C5H10BrN3O (P-1): theory against experiment

Volume: measured: 10.03 Å³/atom (295 K, diffraction) | calculated: r²SCAN+rVV10 9.72 Å³/atom